* Zr$_{5}$TiC$_{6}$ [C2/m]: DFT (r2SCAN) lattice parameter along the a axis 14.34 Å, unit-cell edge length b 3.295 Å, c-axis lattice parameter 6.585 Å, ρ 6.316 g/cm³, mean nearest-neighbour distance 2.295 Å, β angle of the conventional unit cell 103.3 °
* V3Mo, (100) film, about 9 Å thick ({100} on the underlying cubic axes): DFT (PBEsol) lattice parameter along the a axis 4.256 Å, unit-cell edge length b 8.453 Å, mean nearest-neighbour distance 2.479 Å, vertical distance between the top and bottom atoms 7.417 Å
* In$_{4}$P$_{3}$As [I2$_{1}$2$_{1}$2$_{1}$]: DFT (r2SCAN) lattice parameter along the a axis 5.957 Å, unit-cell edge length b 5.958 Å, c-axis lattice parameter 23.82 Å
* ScIn$_{2}$N$_{3}$ [P$\bar{3}$m1]: DFT (r2SCAN) lattice parameter along the a axis 3.269 Å, c-axis lattice parameter 7.909 Å
* La2ScIr4Sb3 [C222], Ag substituting for Ir (site 1 of 3), 1 in 12: DFT (r2SCAN) lattice parameter along the a axis 6.177 Å, unit-cell edge length b 6.220 Å, c-axis lattice parameter 11.35 Å, average of the 4 shortest interatomic distances from the doping site 2.704 Å, relative change in volume per atom 1.258 %
* Zr3Ti5N8 [R-3m], Bi substituting for Zr (site 1 of 2), 11.1% Bi: DFT (r2SCAN) lattice parameter along the a axis 3.098 Å, c-axis lattice parameter 61.32 Å, average of the 6 shortest interatomic distances from the doping site 2.400 Å, relative change in volume per atom 1.531 %
* TbAl2Ge2 [P-3m1]: DFT (PBEsol) lattice parameter along the a axis 4.213 Å, c-axis lattice parameter 6.640 Å, ρ 5.828 g/cm³, mean nearest-neighbour distance 2.613 Å, minimum interatomic distance 2.525 Å [measured: a = 4.238, c = 6.661 Å (powder, X-ray diffraction)]
* LaPtSi$_{2}$ [Cmcm]: DFT (r2SCAN) lattice parameter along the a axis 4.361 Å, unit-cell edge length b 16.91 Å, c-axis lattice parameter 4.270 Å, ρ 8.231 g/cm³, mean nearest-neighbour distance 2.638 Å, mean Si–neighbor distance (3 nearest neighbors) 2.453 Å
* BeHg$_{3}$S$_{4}$ [I$\bar{4}$2m]: DFT (r2SCAN) lattice parameter along the a axis 5.661 Å, c-axis lattice parameter 11.19 Å
* Pd$_{5}$Ag$_{2}$Te [I4mm], Se dopant on a Te site (Se$_{Te}$), 1 in 4: DFT (r2SCAN) lattice parameter along the a axis 6.763 Å, c-axis lattice parameter 5.771 Å, average of the 9 shortest interatomic distances from the doping site 2.747 Å, relative change in volume per atom -0.421 %
* pyrite-type PdN$_{2}$ [Pa$\bar{3}$], O dopant on a N site (O$_{N}$), 1 in 32: DFT (r2SCAN) lattice parameter along the a axis 5.009 Å, ⟨d$_{NN}$⟩ at the dopant site 1.315 Å, relative change in volume per atom -0.456 %
* Ga8N7P [Cm]: DFT (r2SCAN) lattice parameter along the a axis 10.66 Å, unit-cell edge length b 6.524 Å, c-axis lattice parameter 7.777 Å
* InGaZnO$_{4}$ [R3m], Li dopant on an In site (Li$_{In}$), 1 in 4: DFT (r2SCAN) lattice parameter along the a axis 3.305 Å, c-axis lattice parameter 26.01 Å, relative change in volume per atom 0.625 %
* AgSn$_{2}$ [I4/mmm], Pb dopant on a Sn site (Pb$_{Sn}$), 1 in 18: DFT (r2SCAN) lattice parameter along the a axis 3.193 Å, c-axis lattice parameter 14.13 Å, average of the 12 shortest interatomic distances from the doping site 3.342 Å, relative change in volume per atom 0.527 %
* 2H-ZnSe: DFT (r2SCAN) lattice parameter along the a axis 4.000 Å, c-axis lattice parameter 6.570 Å [measured: a = 3.98, c = 6.53 Å (wurtzite)]
* TaCoNiSi$_{3}$ [R3m], Al dopant on a Si site (Al$_{Si}$) (next to 3 Co and 1 Ni), 1 in 12: DFT (r2SCAN) lattice parameter along the a axis 3.858 Å, c-axis lattice parameter 19.60 Å, average of the 4 shortest interatomic distances from the doping site 2.401 Å, relative change in volume per atom 1.110 %